{"formula": "LaScAl₂O₆", "sg": "P4/mmm", "xc": "SevenNet-l3i5 (machine-learned potential)", "remark": "without LO-TO splitting", "highest zone-center phonon frequency [cm-1]": 780}
{"formula": "Mg₃CTe", "sg": "Pm-3m", "case": "+0.8% biaxial strain in the (001) plane", "xc": "DFT (PBEsol)", "remark": "without LO-TO splitting", "highest zone-center phonon frequency [cm-1]": 535}
{"formula": "α-BeO", "case": "+1% biaxial strain in the (0001) plane, other dimensions held", "xc": "DFT (PBEsol)", "remark": "without LO-TO splitting", "highest zone-center phonon frequency [cm-1]": 857, "lab value": "unstrained BeO (bromellite, P63mc): highest zone-centre phonon = 1097 cm⁻¹ (Raman)"}
{"formula": "CdHgTe2", "sg": "P3m1", "xc": "Stillinger-Weber (force field)", "remark": "without LO-TO splitting", "highest zone-center phonon frequency [cm-1]": 198}
{"formula": "YInNi₂O₆", "sg": "R3", "xc": "PET-OMat-S (machine-learned potential)", "remark": "without LO-TO splitting", "highest zone-center phonon frequency [cm-1]": 547}
{"formula": "ordered Cd₀.₈Hg₀.₂S", "sg": "Imm2", "case": "+3% biaxial strain in the (001) plane", "xc": "DFT (PBEsol)", "remark": "without LO-TO splitting", "highest zone-center phonon frequency [cm-1]": 285}
{"formula": "Ga₇P₄As₂Sb", "sg": "Cm", "xc": "GFN1-xTB (tight binding)", "remark": "without LO-TO splitting", "highest zone-center phonon frequency [cm-1]": 329}
{"formula": "Mg₂PI", "sg": "P3m1", "xc": "PET-OMAD-S (machine-learned potential)", "remark": "without LO-TO splitting", "highest zone-center phonon frequency [cm-1]": 401}
{"formula": "In₂Ga₃AlN₆", "sg": "Cm", "xc": "SevenNet-l3i5 (machine-learned potential)", "remark": "without LO-TO splitting", "highest zone-center phonon frequency [cm-1]": 686}
{"formula": "PbGe", "sg": "F-43m", "xc": "DFT (PBEsol)", "remark": "without LO-TO splitting", "highest zone-center phonon frequency [cm-1]": 180}
{"formula": "RbCdSb", "sg": "P4/nmm", "case": "+2.4% biaxial strain in the (001) plane", "xc": "optB88-vdW", "remark": "without LO-TO splitting", "highest zone-center phonon frequency [cm-1]": 129}
{"formula": "ordered InP₀.₅Sb₀.₅", "sg": "P-4m2", "case": "+3.6% shear strain between [100] and [001]", "xc": "DFT (PBEsol)", "remark": "without LO-TO splitting", "highest zone-center phonon frequency [cm-1]": 280}
{"formula": "CaFCl", "sg": "F-43m", "xc": "DFT (LDA)", "remark": "without LO-TO splitting", "highest zone-center phonon frequency [cm-1]": 280}
{"formula": "BaTi₃O₆", "sg": "P4/mmm", "xc": "MACE-MPA-0 (machine-learned potential)", "remark": "without LO-TO splitting", "highest zone-center phonon frequency [cm-1]": 728}
{"formula": "Al₂NP", "sg": "R3m", "case": "+1% uniaxial strain along [11-20], other dimensions held", "xc": "PBE+D3", "remark": "without LO-TO splitting", "highest zone-center phonon frequency [cm-1]": 636}
{"formula": "HfMoN2", "sg": "P3m1", "xc": "MACE-MPA-0 (machine-learned potential)", "remark": "without LO-TO splitting", "highest zone-center phonon frequency [cm-1]": 512}
{"formula": "Ge₅C₃", "sg": "P-43m", "case": "+1% uniaxial strain along [001]", "xc": "GFN1-xTB (tight binding)", "remark": "without LO-TO splitting", "highest zone-center phonon frequency [cm-1]": 508}
{"formula": "KAlTi2O6", "sg": "P4/mmm", "xc": "PET-OMat-S (machine-learned potential)", "remark": "without LO-TO splitting", "highest zone-center phonon frequency [cm-1]": 899}
{"formula": "rock-salt SnP", "case": "-1.5% uniaxial strain along [001]", "xc": "DFT (PBEsol)", "remark": "without LO-TO splitting", "highest zone-center phonon frequency [cm-1]": 179}
{"formula": "WNbCSi", "sg": "R3m", "xc": "SevenNet-l3i5 (machine-learned potential)", "remark": "without LO-TO splitting", "highest zone-center phonon frequency [cm-1]": 573}
{"formula": "Bi₂Te₃", "case": "nanosheet, -0.5% biaxial strain in its plane", "xc": "PET-OMat-S+D3(BJ) (machine-learned potential)", "remark": "without LO-TO splitting", "highest zone-center phonon frequency [cm-1]": 150}
{"formula": "antifluorite Mg₂Sn", "xc": "DFT (LDA)", "remark": "without LO-TO splitting", "highest zone-center phonon frequency [cm-1]": 221, "lab value": "highest zone-centre phonon = 221 cm⁻¹ (antifluorite, ceramic, 300 K, Raman spectroscopy)"}
{"formula": "SnMg", "sg": "Fm-3m", "xc": "DFT (LDA)", "remark": "without LO-TO splitting", "highest zone-center phonon frequency [cm-1]": 210}
{"formula": "Pd₈PI", "sg": "P-4", "xc": "DFT (PBE)", "remark": "without LO-TO splitting", "highest zone-center phonon frequency [cm-1]": 313}